According to r2SCAN+rVV10, C10H22O2 (P2_1/c) has a theoretical direct gap Eg^dir of 6.34 eV.
According to HSE06 hybrid DFT, FeO6SrTe (P-31c) has a theoretical direct gap Eg^dir of 1.62 eV.
According to r2SCAN+rVV10, C16H21ClNRu (P-1) has a theoretical direct gap Eg^dir of 1.15 eV.
According to GW (G0W0@r2SCAN), AgInS5Zn3 (P1) has a theoretical direct gap Eg^dir of 2.60 eV, a quasiparticle weight at the valence band maximum of 0.77, a Z(CBM) of 0.80, a theoretical electronic band gap Eg with SOC included of 2.60 eV and a theoretical smallest same-k valence-to-conduction gap with SOC of 2.60 eV.
At the r2SCAN meta-GGA level, Cs2F6NaNp (Fm-3m) shows a theoretical direct gap Eg^dir of 1.90 eV and a theoretical electronic band gap Eg with SOC included of 1.50 eV.
According to HSE06 hybrid DFT, AgInS2 (R3m) has a theoretical direct gap Eg^dir of 1.78 eV and a theoretical electronic band gap Eg with SOC included of 1.48 eV. Experiment gives AgInS2 (chalcopyrite, I-42d) a band gap of 1.9 eV (direct, at unspecified low temperature, electroreflectance). Experiment gives AgInS2 (tetragonal chalcopyrite-type) a band gap of 1.87 eV.
According to HSE06 hybrid DFT, BrCl2Li6N (C2/m) has a theoretical direct gap Eg^dir of 3.66 eV and a theoretical electronic band gap Eg with SOC included of 3.64 eV.
At the HSE06 hybrid DFT level, Bi3ScO6 (R-3) shows a theoretical direct gap Eg^dir of 3.62 eV, a theoretical electronic band gap Eg with SOC included of 3.22 eV and a theoretical smallest same-k valence-to-conduction gap with SOC of 3.33 eV.
At the HSE06 hybrid DFT level, AsF6Tl (R-3) shows a theoretical direct gap Eg^dir of 6.37 eV, a theoretical electronic band gap Eg with SOC included of 6.14 eV and a theoretical smallest same-k valence-to-conduction gap with SOC of 6.26 eV.
At the HSE06 hybrid DFT level, C6H8N10 (P2_1/c) shows a theoretical direct gap Eg^dir of 3.98 eV and a theoretical electronic band gap Eg with SOC included of 3.86 eV.
According to HSE06 hybrid DFT, BaCuSiTe3 (Pc) has a theoretical direct gap Eg^dir of 2.26 eV, a theoretical electronic band gap Eg with SOC included of 1.96 eV and a theoretical smallest same-k valence-to-conduction gap with SOC of 2.07 eV. Experimentally, BaCuSiTe3 (monoclinic) has a band gap of 1.65 eV.
At the r2SCAN+rVV10 level, CaCl8Sn2Sr (P-1) shows a theoretical direct gap Eg^dir of 3.88 eV and a theoretical electronic band gap Eg with SOC included of 3.64 eV.
At the HSE06 hybrid DFT level, C16H12F3NO4 (P-1) shows a theoretical direct gap Eg^dir of 2.85 eV and a theoretical electronic band gap Eg with SOC included of 2.70 eV.
At the HSE06 hybrid DFT level, Rb2LaBiSe4 (P2/m) shows a theoretical direct gap Eg^dir of 2.54 eV, a theoretical electronic band gap Eg with SOC included of 1.90 eV and a theoretical smallest same-k valence-to-conduction gap with SOC of 2.02 eV.
According to HSE06 hybrid DFT, BiPu2Te6Tl3 (C2/m) has a theoretical direct gap Eg^dir of 1.00 eV.
According to r2SCAN+rVV10, F2IRbTl2 (P2_1/m) has a theoretical direct gap Eg^dir of 3.33 eV and a theoretical electronic band gap Eg with SOC included of 2.93 eV.
At the HSE06 hybrid DFT level, Ti3VSe6 (R-3) shows a theoretical direct gap Eg^dir of 0.85 eV.
According to HSE06 hybrid DFT, Al2MgS4 (I-4) has a theoretical direct gap Eg^dir of 4.52 eV and a theoretical electronic band gap Eg with SOC included of 4.44 eV. Experiment gives Al2MgS4 (Pnma) an optical gap of 4.33 eV (at 13 K, by optical absorption, on a single crystal) and a band gap of 4.33 eV (single crystal, 13 K, optical absorption).
According to GW (G0W0@r2SCAN), HgLiO4P (P-42_1m) has a theoretical direct gap Eg^dir of 5.30 eV, a quasiparticle weight at the valence band maximum of 0.79, a Z(CBM) of 0.83, a theoretical electronic band gap Eg with SOC included of 4.62 eV and a theoretical smallest same-k valence-to-conduction gap with SOC of 5.24 eV.
At the HSE06 hybrid DFT level, BaPb3S4 (Cmmm) shows a theoretical direct gap Eg^dir of 1.36 eV, a theoretical electronic band gap Eg with SOC included of 0.67 eV and a theoretical smallest same-k valence-to-conduction gap with SOC of 0.67 eV.
According to HSE06 hybrid DFT, Cl6Na2RbV (R3) has a theoretical direct gap Eg^dir of 3.12 eV.
According to HSE06 hybrid DFT, CuPaTe3Tl (Cmcm) has a theoretical direct gap Eg^dir of 1.80 eV.
At the HSE06 hybrid DFT level, tetragonal perovskite O3PbV shows a theoretical direct gap Eg^dir of 3.33 eV and a theoretical electronic band gap Eg with SOC included of 3.12 eV.
At the HSE06 hybrid DFT level, F7Na3Th (Cm) shows a theoretical direct gap Eg^dir of 8.13 eV, a theoretical electronic band gap Eg with SOC included of 7.75 eV and a theoretical smallest same-k valence-to-conduction gap with SOC of 7.90 eV.